First-principles data

Compound & Space group & Theory & Result & experiment \\
\hline
InBr3 (indium tribromide) & C2/m, monoclinic & DFT (LDA) & lattice constant a 6.632 Å; lattice constant b 11.474 Å; lattice constant c 6.493 Å; cell angle β 109.26 degrees & a = 6.646, b = 11.641, c = 6.633 Å (diffraction, on the paper's own axes) \\
Au & Fm-3m & r2SCAN0 & lattice constant a 4.114 Å & a = 4.09 Å (fcc) \\
HfAg & P4/nmm, tetragonal & revPBE+D3 & lattice constant a 3.387 Å; lattice constant c 6.554 Å & - \\
La2O2Te (lanthanum oxytelluride) & I4/mmm, tetragonal & DFT-PBEsol & lattice constant a 4.082 Å; lattice constant c 12.963 Å & a = 4.119, c = 13.085 Å (powder X-ray diffraction) \\
NaSb & P21/c, monoclinic & SCAN & lattice constant a 6.737 Å; lattice constant b 6.307 Å; lattice constant c 12.409 Å; cell angle β 117.32 degrees & a = 6.8, b = 6.34, c = 12.48 Å (experimental cell quoted from Crystal Structures 1, on the paper's own axes) \\
K3NaSn3Se8 & P4/nbm, tetragonal & hybrid DFT (HSE06) & lattice constant a 8.289 Å; lattice constant c 13.801 Å & - \\
KH3Se2O6 (potassium trihydrogen selenite) & Pbcn, orthorhombic & SCAN & lattice constant a 16.023 Å; lattice constant b 6.171 Å; lattice constant c 6.312 Å & - \\
NaFeO2 & Pna21 & LAK & lattice constant a 5.712 Å; lattice constant b 7.040 Å; lattice constant c 5.400 Å & a = 5.672, b = 7.136, c = 5.377 Å (diffraction, on the paper's own axes) \\
DyCuGe & P63mc, hexagonal & HSEsol & lattice constant a 4.218 Å; lattice constant c 7.095 Å & a = 4.231, c = 7.179 Å (polycrystal, 300 K, powder XRD) \\
Na2Te & Fm-3m & vdW-DF2 & lattice constant a 7.383 Å & a = 7.32 Å (CaF2 type) \\
monoclinic Fe4Al13 & - & revPBE+D3 & lattice constant a 15.215 Å; lattice constant b 7.884 Å; lattice constant c 12.218 Å; cell angle β 107.69 degrees & a = 15.495, b = 8.084, c = 12.491 Å (monoclinic, powder XRD, on the paper's own axes) \\
millerite (NiS) & R3m & PBE0 & lattice constant a 9.879 Å; lattice constant c 3.154 Å & a = 9.616, c = 3.152 Å (millerite, 298 K, X-ray diffraction) \\
C (carbon) & Fd-3m, cubic & HSE06+D3 & lattice constant a 3.533 Å & a = 3.56 Å (diamond, 298 K) \\
sphalerite (zinc monosulfide) & - & revTPSS & lattice constant a 5.413 Å & a = 5.409 Å (sphalerite, 298 K) \\
chalcopyrite AgGaSe2 & I-42d & optB88-vdW & lattice constant a 6.044 Å; lattice constant c 11.206 Å & a = 5.98, c = 10.88 Å (chalcopyrite, 298 K) \\
spinel magnesium chromite & - & r2SCAN+rVV10 & lattice constant a 8.313 Å & a = 8.32 Å (H1_1 (spinel type), diffraction) \\
Na3MoO4Cl & P4/nmm, tetragonal & r2SCAN+D3 & lattice constant a 7.405 Å; lattice constant c 5.264 Å & a = 7.494, c = 5.341 Å (296 K, diffraction) \\
NdPt2 & Fd-3m, cubic & PBE0 & lattice constant a 7.741 Å & a = 7.694 Å (diffraction) \\
NaCl-type ytterbium(III) phosphide & - & RPBE & lattice constant a 5.686 Å & a = 5.551 Å (diffraction) \\
Hf2Au & I4/mmm, tetragonal & BLYP & lattice constant a 3.295 Å; lattice constant c 11.860 Å & a = 3.231, c = 11.606 Å (C11b) \\
orthorhombic yttrium monoaluminate & - & LAK & lattice constant a 5.360 Å; lattice constant b 7.420 Å; lattice constant c 5.211 Å & a = 3.68 Å (perovskite, pseudocubic one-formula cell, on the paper's own axes) \\
Ni2MnGa & Fm-3m & HSEsol & lattice constant a 5.794 Å & a = 5.83 Å (L2_1 Heusler) \\
Zn2P2S6 (zinc hexathiohypodiphosphate) & C2/m, monoclinic & r2SCAN+D4 & lattice constant a 5.945 Å; lattice constant b 10.297 Å; lattice constant c 6.783 Å; cell angle β 106.88 degrees & a = 5.97 Å (on the paper's own axes) \\
Li2SO4·H2O & P21, monoclinic & optB88-vdW & lattice constant a 5.455 Å; lattice constant b 4.825 Å; lattice constant c 8.148 Å; cell angle β 107.16 degrees & a = 5.448, b = 4.834, c = 8.141 Å (single crystal, 90 K, single-crystal X-ray diffraction, on the paper's own axes) \\
Lu5Si3 & P63/mcm & hybrid DFT (HSE06) & lattice constant a 8.232 Å; lattice constant c 6.176 Å & a = 8.21, c = 6.14 Å (Mn5Si3 type) \\
face-centered cubic elemental lead & - & rev-vdW-DF2 & lattice constant a 4.995 Å & a = 4.95 Å (cF4, 298 K) \\
alpha-aluminium oxide hydroxide & - & HSEsol & lattice constant a 9.341 Å; lattice constant b 2.822 Å; lattice constant c 4.354 Å & a = 9.425, b = 2.845, c = 4.401 Å (diffraction, on the paper's own axes) \\
NaInSe2 & R-3m, rhombohedral & B3LYP & lattice constant a 4.068 Å; lattice constant c 21.183 Å & a = 3.972, c = 20.89 Å (powder, X-ray diffraction) \\
Na2ZnGe2S6 & Cc, monoclinic & vdW-DF3-opt2 & lattice constant a 7.220 Å; lattice constant b 12.355 Å; lattice constant c 11.452 Å; cell angle β 99.82 degrees & - \\
niningerite (magnesium monosulfide) & - & r2SCAN+D4 & lattice constant a 5.184 Å & a = 5.19 Å (cF8) \\
L21 Ru2TiSi & - & HSE06+D3 & lattice constant a 5.863 Å & a = 5.96 Å (L2_1, powder, XRD Rietveld refinement) \\
Pr3Ga3Ge2O10S3 & P-62c, hexagonal & PBE0 & lattice constant a 10.110 Å; lattice constant c 7.413 Å & - \\